Computed values

compound  space group  system  experimental value  theory  remark  result
MnFe7  I4/mmm  strained +3.6% in shear between [100] and [001]  -  MEAM (force field)  -  energy relative to the unstrained cell 5.520 meV/atom; shear stress 4.173 GPa
RbYBiH  R3m  -  -  MS2  doubtful  hole mass (harmonic mean over directions) 1.473 m_e
ordered MnSe0.5Te0.5  P3m1  at the lattice parameters of Cd2SeTe  MnSe0.5Te0.5 (alloy, P63mc): band gap 2.7 eV (film, UV-visible optical transmission)  evGW0@r²SCAN  -  calculated band gap 1.4 eV
MnCu2B4  Immm  -  -  PBEsol  -  lowest optical phonon at the zone centre (negative if imaginary) 117.2 cm⁻¹